First-principles data

ordered MgS0.5Se0.5 (space group P-4m2), uniaxial strain ∥ [110]: +1%, transverse dimensions constant by PBE0@PBE → calculated band gap 4.4 eV
rock-salt KBr (space group Fm-3m), external pressure of 3 GPa by B3LYP → calculated band gap 6.3 eV [measured: KBr (NaCl structure, Fm-3m) at ambient pressure: band gap = 7.5 eV (approximate value)]
ordered Mg0.5Hg0.5Se (space group P3m1) by PBEsol0 → calculated band gap 1.6 eV
Al1 In1 O6 Sc2 (space group R3), R3-type order, 46% pairs of dissimilar atoms by DFT (PBEsol) → calculated band gap 4.0 eV
O2 Sb1 (space group I41/amd) by r2SCAN meta-GGA → calculated band gap 0.0 eV [measured: O2 Sb1 (Pna21): band gap = 3.26 eV (powder, UV-vis absorption at room temperature)]
ordered Si1.5Ge1.5N4 (space group Pm), +1% equibiaxial strain in (001) by HSE06@PBE → calculated band gap 4.4 eV
C1 O2 (space group C2) by DFT (PBE) → calculated band gap 7.5 eV
Se5 Ta1 V1 (space group Pm) by DFT (PBEsol) → calculated band gap 0.2 eV
Al1 Ga2 P3 (space group Cc) by HSE06@PBE → calculated band gap 2.3 eV
H1 Ni2 (space group R-3m), ε_[0001] = -1%, uniaxial by DFT (PBE) → calculated band gap 0.0 eV
WMoSi4 (space group C2/m), -4.5% biaxial strain in the (001) plane by LDA (VWN) → calculated band gap 0.0 eV
ordered Sn0.25Ge0.75 (space group P-4m2), (110) in-plane biaxial strain of +2%, no out-of-plane cell relaxation by DFT (PBEsol) → calculated band gap 0.0 eV